fcc Ru | vdW-DF2 | bulk modulus: 236 GPa [experiment: Ru (P63/mmc): bulk modulus = 310.6 GPa (single crystal, 298 K, Reuss value from single-crystal elastic constants)]
Mo2ZrN3 (space group #164), under biaxial strain of +2% in the (0001) plane, other dimensions fixed | DFT (PBE) | mean distance to the nearest neighbour: 2.203 Å | shortest distance from N to its first shell of neighbours: 2.154 Å | longest distance from N to its first shell of neighbours: 2.362 Å
SiGe5N8 (space group I-4), +1.5% biaxial strain in the (001) plane, other dimensions held | PET-MAD-S 1.6 (machine-learned potential) | energy relative to the unstrained cell: 7.174 meV/atom | mean in-plane stress, positive in tension: 6.824 GPa
cubic BaTiO3 (space group Pm-3m), +0.8% biaxial strain in the (001) plane | DFT-LDA | volume: 12.4 Å³ per atom [experiment: unstrained BaTiO3 (Pm-3m): volume = 12.87 Å³/atom (diffraction)]
Sn2GeSi (space group Pmm2), +2% biaxial strain in the (001) plane | DFT (PBE) (remark: without LO-TO splitting) | top optical phonon: 318 cm⁻¹
h-BN (space group #194), -0.8% strain applied along the [11-20] axis | GFN1-xTB (tight binding) | volume: 9.1 Å³ per atom [experiment: unstrained BN (P63/mmc): volume = 9.04 Å³/atom (diffraction)]
AsSb3Se3Te3 (space group #160) | PBE+D3(BJ) | volume: 27.6 Å³ per atom
Pb6Hg2S3Se5 (space group Pm) | DFT-LDA (remark: doubtful: it includes the strain energy of another functional's geometry) | energy of formation: -0.42 eV per atom
PbSiGe2 (space group #160), biaxially strained by -1% in the (11-20) plane | DFT (PBE) | lattice constant c: 20.91 Å | density: 5.880 g/cm³ | mean distance to the nearest neighbour: 2.502 Å | shortest distance from Si to its first shell of neighbours: 2.405 Å | longest distance from Si to its first shell of neighbours: 2.543 Å | strain normal to the (11-20) plane: 0.690 %
LiBF4 (space group #63) | DFT (PBEsol) | static permittivity: 5.2
Al3As2Sb (space group #156) | RPBE | hole mass (harmonic mean over directions): 0.234 m_e
CoCu (space group P4/nmm) | EAM (force field) | volume: 11.5 Å³ per atom